Computed values

## ordered Ga0.2Al0.8N (I4/m, No. 87)
TPSS results
electron effective mass m*: 0.46 m_0

## stannite-type SnZnCu2S4
rSCAN results
calculated lowest direct band-gap energy E_dir: 0.345 eV

## ordered Ga0.25Al0.75P0.75Sb0.25 (Cm, No. 8), -1% uniaxial deformation along [010]
PET-OMat-S (machine-learned potential) results
average volume per atom: 22.9 Å³/atom

## CsScCdI6 (P312)
HSE06 hybrid DFT results
average volume per atom: 49.2 Å³/atom

## Ti2Mg2SrO7 (Imm2, No. 44), -2% uniaxial deformation along [100]
rigid-ion Morse (force field) results
remark: doubtful
energy difference ΔE with respect to the unstrained lattice: 1.315 meV/atom
uniaxial stress σ (positive in tension): -1.835 GPa

## Nb2GaAl3 (R-3m)
PET-MAD-S 1.6 (machine-learned potential) results
heat of formation: -0.33 eV atom⁻¹

## MgCa2BaO (P4/mmm, No. 123)
OFR2 results
heat of formation: -1.10 eV atom⁻¹

## LiRhGa2 (Fm-3m)
r2SCAN meta-GGA results
average volume per atom: 13.5 Å³/atom
measured: volume = 13.55 Å³/atom (diffraction)